DFT results

LaBiAl2O6 (I-42m), +0.75% uniaxial strain along [100]; r2SCAN meta-GGA; calculated band gap 3.04 eV
InF3 (Pm-3m); GW (G₀W₀@PBE); calculated band gap 7.29 eV; vs lab value: InF3 (R-3c): band gap 8.2 eV
K2 O6 Ti1 W1 (R3m, rhombohedral); LDA+U; calculated band gap 2.12 eV
Sc5GaN6 (P4/mmm), on the lattice of Sc5InN6; PBE0; calculated band gap 1.89 eV
As4 In5 P1 (I4̄, tetragonal); DFT-LDA; calculated band gap 0.00 eV
AlN (P63/mmc), at 2 GPa; DFT (PBE); calculated band gap 1.84 eV; vs lab value: AlN (2H, P63mc) at ambient pressure: band gap 6.2 eV (direct)
Mg1 S3 Se2 Zn4 (R3m, rhombohedral), biaxial ε_∥ = -2.4%, (0001) plane; HSE06 hybrid DFT; calculated band gap 2.85 eV
Co1 Ge2 Ir1 (P2₁, monoclinic); DFT (PBEsol); calculated band gap 0.00 eV
cubic lanthanum aluminate (Pm3̄m, cubic), under uniaxial strain of +3% in the [110] direction, other dimensions fixed; DFT (PBE); calculated band gap 3.23 eV; vs lab value: unstrained LaAlO3 (R-3c): band gap 5.6 eV (single crystal, optical measurement)
Hf2ZrTiS8 (P2/m), +3.38% shear strain between [010] and [001]; vdW-DF-cx; calculated band gap 0.28 eV
Ge2 O8 Si1 Sn1 (P1, triclinic), biaxial ε_∥ = -0.75%, (001) plane; DFT (PBE); calculated band gap 3.36 eV
Nb6BiSb (Pm-3); MS2; calculated band gap 0.00 eV
niobium pentoxide (Pbam, orthorhombic); DFT (PBE); calculated band gap 2.48 eV; vs lab value: Nb2O5 (phase not stated): band gap 3.48 eV
Hf3 W3 Zn4 (Amm2, orthorhombic); LAK; calculated band gap 0.00 eV
Hg1 Te2 Zn1 (R3m, rhombohedral), biaxial ε_∥ = +1.2%, (112̄0) plane; mBJ; calculated band gap 0.64 eV
Ga1 In1 S3 (R3c, rhombohedral); HSE06@PBE (remark: doubtful: the step to a band edge, which was taken from another method's bands, may not hold here); calculated band gap 0.93 eV; vs lab value: Ga1 In1 S3 (P61): band gap 2.73 eV (imaging spectroscopic ellipsometry)
Al3 B3 N5 P1 (P3m1, trigonal), pressurized to 2 GPa; DFT (PBE); calculated band gap 0.00 eV
Bi2 In1 Tl1 (P3m1, trigonal); DFT (PBEsol); calculated band gap 0.00 eV
zinc-blende SiGe (F-43m); WC; calculated band gap 0.47 eV; vs lab value: Si0.5Ge0.5 (alloy, amorphous): optical gap 1.43 eV (film, hydrogenated a-Si,Ge:H, about 50 at.% Ge, magnetron sputtered, Tauc plot)
orthorhombic cesium lead bromide (Pnma, orthorhombic), biaxial ε_∥ = -2.4%, (001) plane; DFT (PBEsol); calculated band gap 2.86 eV
cubic diamond (carbon); HSE03; calculated band gap 5.10 eV; vs lab value: band gap 5.47 eV (diamond)
Cl1 Cs2 I5 Sn1 (I4mm, tetragonal); r2SCAN+D3(BJ); calculated band gap 0.68 eV
Ge1 Hf5 N8 (Pm, monoclinic); HSE06@PBE; calculated band gap 2.32 eV
Bi1 Li4 Nb2 O12 Ta1 (R3, rhombohedral); rev-vdW-DF2; calculated band gap 2.03 eV